Calculated properties

Within DFT (PBE), Au$_7$Bi$_3$In$_3$Sn$_2$ (space group #156) (biaxially strained by -1.5% in the (0001) plane) is found to have a computed band gap of 0.00 eV.

Within HSE06@PBE, ordered Mg$_{0.5}$Zn$_{0.5}$S$_{0.75}$Se$_{0.25}$ (space group #156) (biaxially strained by +1.6% in the (10$\bar{1}$0) plane) is found to have a computed band gap of 2.81 eV.

Within DFT (PBEsol), N$_2$TaTi (space group #174) (biaxially strained by -1.5% in the (0001) plane) is found to have a computed band gap of 0.00 eV.

4H-CSi was studied in TPSS, where its computed band gap equals 2.36 eV. Experimentally, CSi (P63mc) has a band gap of 3.26 eV (4H, 300 K).

Within DFT (PBEsol), CN$_5$V$_5$Zr (space group #156) (biaxially strained by +1% in the (0001) plane) is found to have a computed band gap of 0.00 eV.

ordered MoS$_{1.25}$Te$_{0.75}$ (space group #6) (uniaxial strain ε = +1% along [010]) was studied in HSE06@PBE, where its computed band gap equals 0.67 eV.

ordered Hf$_{0.25}$Zr$_{0.5}$Ti$_{0.25}$O$_2$ (space group #10) (biaxially strained by -1% in the (001) plane) was studied in DFT (PBEsol), where its computed band gap equals 2.42 eV.

Within PBEsol+D3(BJ), K4CuAlF8 (space group C2/m) (-3% biaxial strain in the (001) plane) is found to have a computed band gap of 1.36 eV.

Within DFT (PBEsol), trirutile-type MgO$_6$Ta$_2$ (pressurized to 16 GPa) is found to have a computed band gap of 3.07 eV. Experiment gives MgO6Ta2 (P42/mnm) an optical gap of 4.28 eV (at an unstated temperature, from the absorption edge in transmission, on a single crystal).

A 2D sheet of GaS (both in-plane lattice constants changed by +1.2%) was studied in HSE06@PBE, where its computed band gap equals 2.83 eV.

InN$_3$Sc$_2$ (space group #71) was studied in LDA (VWN), where its computed band gap equals 1.04 eV.

Within DFT (PBEsol), La2ScIn9 (space group P-3m1) is found to have a computed band gap of 0.00 eV.